formula; symmetry; case; observed; functional; remark; result
Cu₂MgSiS₄; Pmn2₁, no. 31; -; band gap 3.2 eV (orthorhombic); revTPSS; -; theoretical least direct gap 1.84 eV
CsGeB₃O₇; Pna2₁, no. 33; -; volume 13.69 Å³/atom (293 K, diffraction); revPBE+D3; -; volume 14.1 Å³ per atom
MnIrSn; F-43m, no. 216; -; -; optB88-vdW; -; spin moment of Mn 3.50 μB
cubic Laves phase CaAl₂; -; -; a = 8.02 Å (C15 Laves); MS2; -; lattice constant a 7.969 Å
elpasolite Cs₂AgSbCl₆; -; -; a = 10.701 Å (powder X-ray diffraction); SCAN; -; lattice constant a 10.673 Å
hemimorphite (Zn₄Si₂O₇(OH)₂·H₂O); -; -; -; PBE0; -; theoretical band gap 5.95 eV
Heusler Pd2HfAl; Fm-3m; -; a = 6.37 Å (L2_1, polycrystal, powder XRD Rietveld); PBE0; -; lattice constant a 6.394 Å
sylvanite (AgAuTe₄); -; -; -; r2SCAN0; -; theoretical least direct gap 1.69 eV
wurtzite CdSe; P6₃mc, no. 186; -; static permittivity 10.2 (hexagonal); B3LYP; -; static permittivity 10.4
cristobalite-type BPO4; I-4; on the r2SCAN structure; -; QSGW with the vertex; -; theoretical least direct gap 12.03 eV
tetragonal TlInSe₂; -; -; C33 83.54 GPa (single crystal, ultrasonic pulse-echo overlap), C44 11.88 GPa (single crystal, ultrasonic pulse-echo overlap), C66 11.24 GPa (single crystal, ultrasonic pulse-echo overlap); PBE; -; "elastic constant C33 67.9 GPa; elastic constant C44 8.4 GPa; elastic constant C66 8.7 GPa"
kagome metal CsTi₃Bi₅; -; -; -; r2SCAN+D3; -; volume 30.1 Å³ per atom
akimotoite (MgSiO₃); R-3, no. 148; -; volume 8.75 Å³/atom (diffraction); revPBE; -; volume 9.2 Å³ per atom
CsCuS6; P-1; -; -; r2SCANh; -; energy of formation -0.42 eV per atom
α-Li₂IrO₃; -; -; -; B3LYP; -; "isotropic shear modulus 62.5 GPa; isotropic Young's modulus 161 GPa; isotropic Poisson's ratio 0.286; elastic constant C11 307 GPa; elastic constant C12 108 GPa; elastic constant C13 50.0 GPa"
LiSrBO3; P21/c; -; volume 11.64 Å³/atom (diffraction); PBE; -; volume 12.1 Å³ per atom
rock-salt CrN; -; -; volume 8.92 Å³/atom (diffraction); BLYP; -; volume 9.2 Å³ per atom
CrB-type ZrPd; -; -; ZrPd (Cm): formation enthalpy -122.6 kJ/mol, or -0.6353 eV/atom (high-temperature mixing calorimetry at 1400 K); OFR2; -; energy of formation -0.69 eV per atom
Ni; -; -; longitudinal speed of sound 5.63 km/s (293 K, isotropic solid), transverse speed of sound 2.98 km/s (polycrystal, ultrasonic), Debye temperature 375 K (fcc); vdW-DF-cx; -; "longitudinal speed of sound 6.23 km/s; transverse speed of sound 3.37 km/s; Debye temperature 506 K"
Ba₄Ag₃Ge₂₀; Pm-3n, no. 223; -; -; rVV10; -; energy of formation -0.27 eV per atom
cubic SrTiO3; Pm-3m; -; smallest direct gap 3.85 eV (spectroscopic ellipsometry at room temperature); r2SCAN0; -; theoretical least direct gap 4.80 eV
β-pyrochlore KOs₂O₆; -; -; -; r2SCAN0; in its own antiferromagnetic order; net moment 0.00 μB per atom
rock-salt RbCl; -; -; band gap 8.3 eV; r2SCAN+D4; -; theoretical least direct gap 5.59 eV
TiAl3-type VPt₃; -; -; volume 14.36 Å³/atom (diffraction); BEEF-vdW; -; volume 15.2 Å³ per atom